First-principles data

Ti3TaO2 (Cmcm) was studied in r2SCAN meta-GGA, where its formation enthalpy equals -1.78 eV atom⁻¹.
MgZnTeSe (R3m) was studied in DD-r2SCANH with spin-orbit coupling, where its difference between the lowest direct and fundamental band gaps (E$_{dir}$ − E$_{g}$) in DD-r2SCANH equals 0.00 eV.
A (102) slab of MgBe$_{3}$O$_{4}$ (I$\bar{4}$2m) was studied in r2SCAN meta-GGA, where its IP equals 6.49 eV.
Cs$_{2}$K$_{5}$Mo$_{3}$O$_{13}$ (P2/c) was studied in r2SCAN+U (remark: the magnetic order is undecided), where its magnetization M equals 0.04 μB/atom.
Within the study of a defect (r2SCAN, against HSE06's band edges), an O vacancy (VO) in reidite (zirconium(IV) silicate) (I4$_{1}$/a) is found to have a mid-gap defect formation enthalpy ΔH$_{f}$(V_O) under extreme oxygen-poor growth conditions of 0.06 eV.
plumbic oxide (P2/m) was studied in r2SCAN meta-GGA, where its formation enthalpy equals -0.89 eV atom⁻¹. When PbO2 (β, tetragonal, P42/mnm) is measured, the formation enthalpy is -276.6 kJ/mol (298 K).
Within r2SCAN+rVV10, a (112) slab of Ta$_{3}$Ir$_{4}$Al$_{2}$Sb$_{3}$ (Fmm2) (remark: may be polar) is found to have a surface formation energy of 2.21 J/m^2.
Within r2SCAN meta-GGA, Eu$_{3}$Pt$_{2}$ (R$\bar{3}$) is found to have a magnetization M of 4.26 μB/atom.
A (110) slab of AgGaOS (P2$_{1}$/c) was studied in r2SCAN meta-GGA, where its surface formation energy equals 0.34 J/m^2.
Within r2SCAN meta-GGA, Sc$_{5}$As$_{4}$S$_{2}$ (C2/m) is found to have a V/N of 21.3 Å³/atom.
Within DD-RSH-CAM, TlBi5B10O24 (Pc) is found to have a theoretical E$_{g}$ (DD-RSH-CAM) of 4.75 eV.
InNb8P4Se8 (P-6m2) was studied in r2SCAN+rVV10, where its crystallographic density D$_{x}$ equals 6.14 g/cm³, its energy of cohesion equals 5.39 eV atom⁻¹ and its DOS at the Fermi level equals 0.359 per eV per atom.
Within r2SCAN meta-GGA, a (11$\bar{2}$0) slab of Ba$_{4}$CuZn$_{3}$Si$_{19}$ (R3c) is found to have a surface formation energy of 0.95 J/m^2.
Within r2SCAN meta-GGA, GdAg$_{8}$Ga$_{7}$O$_{8}$S$_{8}$ (P1) is found to have a V/N of 18.4 Å³/atom.
Within r2SCAN meta-GGA, Ba$_{2}$HfZrN$_{4}$ (Pmma) is found to have a crystallographic density D$_{x}$ of 6.89 g/cm³, an energy relative to the most stable decomposition products of 0 meV atom⁻¹ and an energy of cohesion of 5.96 eV atom⁻¹.
Within r2SCAN+rVV10, NiPd$_{3}$Te$_{4}$Se$_{4}$ (P3m1) is found to have a B$_{0}$ of 68 GPa.
Within r2SCAN+U+rVV10, the (010) surface of CuReO4 (Cmcm) is found to have an IP of 6.18 eV.
A (100) slab of In$_{3}$GaSe$_{3}$ (Pnnm) was studied in r2SCAN meta-GGA, where its surface formation energy equals 0.20 J/m^2.
AgTe3 (Im-3m) was studied in r2SCAN+rVV10, where its magnetization M equals 0.00 μB/atom.
Within r2SCAN meta-GGA, a (101) slab of Fe$_{2}$PtB$_{2}$ (Cmmm) is found to have an E$_{vac}$ − E$_{F}$ of 5.03 eV.
The (11-2) surface of Ca2DyTaO6 (P21/c) was studied in r2SCAN meta-GGA, where its surface formation energy equals 1.31 J/m^2.
Within HSE06+D3, Cs$_{2}$NaLi$_{4}$SbTe$_{2}$ (I4/mmm) is found to have a magnetization M of 0.00 μB/atom.
Ra$_{2}$Bi$_{2}$O$_{7}$ (Imma) was studied in r2SCAN+rVV10, where its crystallographic density D$_{x}$ equals 8.76 g/cm³, its energy relative to the most stable decomposition products equals 27 meV atom⁻¹ and its energy of cohesion equals 4.40 eV atom⁻¹.
La$_{3}$YSe$_{6}$ (Ia$\bar{3}$) was studied in HSE06 hybrid DFT, where its theoretical lowest direct bandgap equals 2.76 eV and its theoretical band gap with SOC equals 2.65 eV.
Within r2SCAN meta-GGA, TiTaN (P2$_{1}$/m) is found to have a formation enthalpy of -1.26 eV atom⁻¹.
NaSm2IrO6 (P21/c) was studied in r2SCAN meta-GGA, where its V/N equals 12.6 Å³/atom. Experimentally, NaSm2IrO6 (P21/c) has a volume of 12.66 Å³/atom (294 K, diffraction).
Pr$_{2}$IrAg (P2$_{1}$/m) was studied in r2SCAN meta-GGA, where its modulus of rigidity (G) equals 20 GPa and its Young modulus equals 54 GPa.
BaB$_{2}$Se$_{6}$ (Cmce) was studied in r2SCAN+rVV10, without spin-orbit coupling, averaged at 300 K, over all directions, where its average effective mass of holes equals 0.71 m_e.
Within r2SCAN meta-GGA, Zr$_{8}$CoNi$_{3}$Pd$_{4}$Sn$_{8}$ (I$\bar{4}$m2) (remark: the magnetic order is undecided) is found to have a magnetization M of 0.03 μB/atom.
Ba$_{18}$NiHf$_{8}$O$_{36}$ (I4/mmm) (element: O) was studied in r2SCAN+U, where its formation energy of a surface O vacancy equals 0.95 eV.
yttrium sesquisulfide (Pnma) was studied in r2SCAN+rVV10, where its crystallographic density D$_{x}$ equals 4.25 g/cm³, its energy relative to the most stable decomposition products equals 6 meV atom⁻¹ and its energy of cohesion equals 6.00 eV atom⁻¹. Measurements on Y2S3 (P21/m) find a cohesive energy of 5.91 eV per atom (heats of formation). Measurements on Y2S3 (δ, P21/m) find a density of 3.87 g/cm³.
Within HSE06 hybrid DFT, Hg2Mo3I7Br (P-1) is found to have a theoretical lowest direct bandgap of 2.25 eV.